{"formula": "orthorhombic InTiZnGa", "sg": "No. 47", "xc": "HSEsol", "calculated VBM–CBM gap [eV]": 0.0}
{"formula": "orthorhombic Cr₂Ir", "sg": "No. 63", "case": "sheared by +2.25% between the [100] and [010] axes", "xc": "r²SCAN+rVV10+SOC", "calculated VBM–CBM gap [eV]": 0.0}
{"formula": "monoclinic PdTe₂Se₃", "sg": "No. 6", "xc": "HSE06", "calculated VBM–CBM gap [eV]": 0.0}
{"formula": "rhombohedral Al₅P₂AsSb₂", "sg": "No. 160", "case": "-3% biaxial strain parallel to (0001)", "xc": "PBEsol", "calculated VBM–CBM gap [eV]": 0.0}
{"formula": "Sc3GaAlN5", "sg": "R3m", "xc": "HSE06", "calculated VBM–CBM gap [eV]": 3.5}
{"formula": "rhombohedral BaSrAsI", "sg": "No. 160", "case": "+0.8% biaxial strain parallel to (11-20)", "xc": "DD-RSH-CAM", "calculated VBM–CBM gap [eV]": 2.6}
{"formula": "orthorhombic B₂NP", "sg": "No. 26", "case": "+3.6% biaxial strain parallel to (001)", "xc": "r2SCAN", "calculated VBM–CBM gap [eV]": 1.1}
{"formula": "rhombohedral In₇P₂As₃Sb₂", "sg": "No. 160", "xc": "TASK", "calculated VBM–CBM gap [eV]": 0.0}
{"formula": "rhombohedral Sn₅S₂Se₂Te", "sg": "No. 160", "xc": "GW (G₀W₀@r²SCAN)", "remark": "doubtful", "calculated VBM–CBM gap [eV]": 0.3}
{"formula": "orthorhombic HfSn₂", "sg": "No. 63", "xc": "HSE06", "calculated VBM–CBM gap [eV]": 0.0}
{"formula": "Cu2CdTiS4", "sg": "I-42m", "xc": "HSE06", "calculated VBM–CBM gap [eV]": 1.8}
{"formula": "triclinic W₄Se₅STe₂", "sg": "No. 1", "xc": "LDA", "calculated VBM–CBM gap [eV]": 0.9}
{"formula": "trigonal Na₂Be₂SbAs", "sg": "No. 164", "case": "m/n superlattice, m = 2, n = 2", "xc": "HSE06", "calculated VBM–CBM gap [eV]": 1.3}
{"formula": "Al2TeSe", "sg": "P-6m2", "xc": "DD-RSH-CAM", "calculated VBM–CBM gap [eV]": 2.0}
{"formula": "Ca6Se3O2", "sg": "C2/m", "case": "+0.5% biaxial strain in the (001) plane", "xc": "GW (G₀W₀@HSE06)", "calculated VBM–CBM gap [eV]": 1.5}
{"formula": "monoclinic YPb₂NbO₆", "sg": "No. 12", "xc": "M06-SX", "calculated VBM–CBM gap [eV]": 3.3}
{"formula": "K2MgCdP2", "sg": "P-4m2", "xc": "GW (G₀W₀@r²SCAN)", "calculated VBM–CBM gap [eV]": 1.9}
{"formula": "tetragonal Ti₂Zr₂GeSi", "sg": "No. 99", "xc": "HISS", "calculated VBM–CBM gap [eV]": 0.0}
{"formula": "monoclinic SbScSe₂Te", "sg": "No. 8", "xc": "r²SCAN+D3(BJ)", "calculated VBM–CBM gap [eV]": 0.8}
{"formula": "tetragonal K₅BrI₄", "sg": "No. 139", "xc": "PBEsol", "calculated VBM–CBM gap [eV]": 3.8}
{"formula": "CrB-type NiB", "case": "sheared by +4.5% between the [100] and [010] axes", "xc": "AM05", "calculated VBM–CBM gap [eV]": 0.0, "experiment": "unstrained NiB (Cmcm): band gap = 0 eV (metallic, no gap)"}
{"formula": "Y6C3SeS2", "sg": "C2/m", "xc": "HSE06", "calculated VBM–CBM gap [eV]": 0.4}
{"formula": "cubic perovskite CsCaBr3", "sg": "Pm-3m", "xc": "GW (G₀W₀@LDA)", "calculated VBM–CBM gap [eV]": 6.5}
{"formula": "rhombohedral InGa₃N₄", "sg": "No. 160", "xc": "LDA", "calculated VBM–CBM gap [eV]": 0.7, "experiment": "InGa3N4 (alloy, P63mc): band gap = 2.55 eV (film, 105 nm, 295 K, optical transmission)"}